C22H18 (P-1): calculated and measured properties

Volume: calculated: r²SCAN+rVV10 8.86 Å³/atom | experiment: 9.33 Å³/atom (150 K, diffraction)